Simulation summary

Sc$_{3}$Ga$_{2}$Al$_{2}$N$_{7}$ (space group R3m) by HSE06 hybrid DFT → calculated smallest direct gap 2.477 eV
C$_{28}$H$_{20}$N$_{2}$O$_{4}$ (space group C2/c), under 3 GPa by rVV10 → volume 8.3 Å³/atom; vs experiment: C28H20N2O4 (C2/c) at ambient pressure: volume 9.51 Å³/atom (123 K, diffraction)
pentatungsten trisilicide (space group I4/mcm), under 3 GPa by HSE06 hybrid DFT → volume 14.1 Å³/atom
KLaTi$_{2}$O$_{6}$ (space group Amm2) by DFT-LDA (remark: doubtful) → hole mass (harmonic mean over directions) 1.137 m_e
Cu2BiScSe4 (space group I-42m) by vdW-DF3-opt2 → volume 25.8 Å³/atom
Mg$_{3}$Be$_{2}$Se$_{4}$Te (space group Imm2) by HSE06 hybrid DFT → calculated band gap 2.40 eV
YbFeIn$_{2}$ (space group Cmcm) by r2SCAN meta-GGA → density 8.687 g/cm³, mean distance to the nearest neighbour 2.810 Å, lattice constant a 4.327 Å, lattice constant b 10.77 Å, lattice constant c 7.522 Å, mean distance from the Fe site to its 9 nearest neighbours 2.882 Å
Fe14CoCd (space group Cmmm) by r2SCAN meta-GGA → density of states within about 0.4 eV of the Fermi level 0.627 states/eV per atom, spin polarisation near the Fermi level -59.94 %, largest spin moment on one atom 2.789 μB
ordered Ba$_{0.5}$Sr$_{0.5}$TeO$_{4}$ (space group P$\bar{3}$m1) by HSE06 hybrid DFT → calculated smallest direct gap 4.764 eV
β-acetonitrile (methyl cyanide), ε_[010] = +3%, uniaxial by rVV10 → energy relative to the unstrained cell 0.455 meV/atom, uniaxial stress, positive in tension 0.496 GPa
cinnabar-type HgSe (space group P3221), on the lattice of HgS by TASK → mean electron effective mass 0.36 m_e; vs experiment: unstrained HgSe (zinc blende, F-43m): electron mass 0.03 m_e
Ta$_{8}$Ru (space group I4/mmm), +3% equibiaxial strain in (100), other strain components zero by PET-OMAD-S (machine-learned potential) → energy relative to the unstrained cell 38.47 meV/atom, mean in-plane stress, positive in tension 11.33 GPa
UCoGa (space group P$\bar{6}$2m), +2.4% equibiaxial strain in (0001), other strain components zero by r2SCAN meta-GGA (remark: doubtful) → net magnetic moment 0.54 μB/atom; vs experiment: unstrained UCoGa (P-62m): saturation moment per atom 0.1867 μB (1.8 K, spontaneous magnetisation along c)
IrRh$_{3}$ (space group Pm$\bar{3}$m) by SOGGA → volume 13.5 Å³/atom
Co$_{2}$NiAl (space group Fm$\bar{3}$m), ε_[111] = -0.8%, uniaxial by GGA-PBEsol → orbital moment of the most magnetic element 0.032 μB, energy relative to the unstrained cell 0.975 meV/atom, uniaxial stress, positive in tension -3.301 GPa
HfWO4 (space group C2/m) by MGGAC (remark: doubtful: a missing or small moment may come from starting with too little spin, or none) → calculated band gap 0.00 eV
Cu$_{3}$AgCd$_{2}$Si$_{2}$Se$_{8}$ (space group C2) by WC → calculated band gap 0.23 eV
Y$_{2}$CoNi (space group P4/mmm) by r²SCAN+SOC → net magnetic moment 0.18 μB/atom
zinc(II) selenide (space group I4/mmm) by DFT-LDA → reflectance at 589 nm 33.77 %, refractive index at 589 nm 3.650, extinction coefficient at 589 nm 0.648, refractive index at 193 nm 1.487, extinction coefficient at 193 nm 1.980; vs experiment: ZnSe (F-43m): refractive index 2.61 (at 600 nm, CVD material)
LuBiC$_{3}$N$_{6}$ (space group R3), (0001) biaxial strain, ε = +2% by LAK (remark: doubtful) → hole mass (harmonic mean over directions) 1.911 m_e
HfPdFeGa (space group I$\bar{4}$m2), strained +1.2% in shear between [001] and [110] by r2SCAN meta-GGA → calculated band gap 0.00 eV
C$_{9}$H$_{7}$P$_{3}$ (space group P$\bar{1}$), +2% equibiaxial strain in (001), other strain components zero by HSE06+D3 → calculated smallest direct gap 1.978 eV, energy relative to the unstrained cell -0.287 meV/atom, mean in-plane stress, positive in tension 0.211 GPa
Pd$_{4}$Ge (space group P4/nbm) by r²SCAN+SOC → formation energy -0.30 eV/atom
TiRuNi$_{2}$Ge$_{2}$ (space group P4mm) by GGA-PBEsol → density of states within about 0.2 eV of the Fermi level 1.105 states/eV per atom, elastic constant C11 196.1 GPa, elastic constant C12 204.8 GPa, elastic constant C13 175.1 GPa, elastic constant C33 247.7 GPa, elastic constant C44 20.26 GPa
A15 V$_{3}$Pd, ε_[111] = +0.5%, uniaxial by GGA-PBEsol → volume 13.4 Å³/atom; vs experiment: unstrained V3Pd (Pm-3n): volume 14.07 Å³/atom (diffraction)
NiRhAl2 (space group Fm-3m) by HSE06 hybrid DFT → formation energy -0.96 eV/atom
Ca$_{3}$Mg$_{6}$BiSb$_{2}$As$_{3}$ (space group P31m) by r2SCAN meta-GGA → mean electron effective mass 0.36 m_e
ZrVCu$_{2}$Ga$_{4}$ (space group P4mm) by GGA-PBEsol → density of states within about 0.2 eV of the Fermi level 0.537 states/eV per atom
Zr$_{4}$Ti$_{2}$BSb$_{2}$ (space group Amm2), (100) biaxial strain, ε = +2% by GGA-PBEsol → density of states within about 0.2 eV of the Fermi level 0.440 states/eV per atom, energy relative to the unstrained cell 9.899 meV/atom, mean in-plane stress, positive in tension 4.258 GPa
MgCu5S5Se (space group P3m1), -1.5% biaxial strain in the (0001) plane by MS-PBEl → volume 18.5 Å³/atom
Pb$_{2}$Mg$_{3}$S$_{4}$Se (space group R3m) by DFT-LDA → mean electron effective mass 0.77 m_e
C$_{12}$H$_{10}$Cl$_{2}$HgN$_{2}$O$_{4}$ (space group P$\bar{1}$), under 0.5 GPa by r²SCAN+D3(BJ)-ATM (remark: doubtful) → hole mass (harmonic mean over directions) 2.052 m_e